{"compound": "Ba3PdPt2Mn3Ga3", "space_group": "Cm", "method": "HSE06", "theoretical Eg [eV]": 0.00}
{"compound": "monoclinic Al4AsIn3Sb6", "space_group": "Cm", "method": "HSE06", "theoretical largest spacing between adjacent energy levels near the Fermi level [eV]": 0.437, "theoretical gap between the highest occupied and lowest unoccupied levels [eV]": 0.437}
{"compound": "(11-20) rhombohedral BaInPtZn surface", "space_group": "R3m", "system": "9.0 Å thin film", "method": "r2SCAN", "average nearest-neighbor distance ⟨dNN⟩ [angstrom]": 2.768, "film thickness t from the outermost nuclear positions [angstrom]": 7.242, "shortest nearest-neighbor distance [angstrom]": 2.523}
{"compound": "hexagonal Cu3Pt", "space_group": "P63/mmc", "method": "r²SCAN+SOC", "formation energy [eV atom⁻¹]": -0.12, "measured": "Cu3Pt (Pm-3m): formation enthalpy = -43.2 kJ/mol"}
{"compound": "Ni3CuAl2", "space_group": "Cmmm", "system": "neutral Ni vacancy (next to 6 Al, 2 Cu and 4 Ni), 36-atom cell", "method": "PBEsol", "N(E) within ~0.4 eV of EF [states/eV per atom]": 0.470}
{"compound": "trigonal FeH6MgRb2", "space_group": "P-3m1", "method": "r²SCAN+rVV10", "volume [A^3/atom]": 14.5}
{"compound": "(010) monoclinic Ag3Al5 surface", "space_group": "Cm", "system": "7.3 Å thin film", "method": "r2SCAN", "γ_surf [J/m2]": 1.01}
{"compound": "rhombohedral AsLa8P3Te4", "space_group": "R-3m", "system": "neutral vacant La site (Va_La) (next to 3 P and 3 Te), 32-atom supercell", "method": "optPBE-vdW", "N(E) within ~0.4 eV of EF [states/eV per atom]": 0.395}